Simulation summary

Measurements on ZnF2 (P42/mnm) find a volume of 11.56 Å³/atom (293 K, diffraction). According to r2SCAN, at 300 K with vibrations, rutile-type zinc difluoride has a volume per atom of 11.7 Å³ per atom.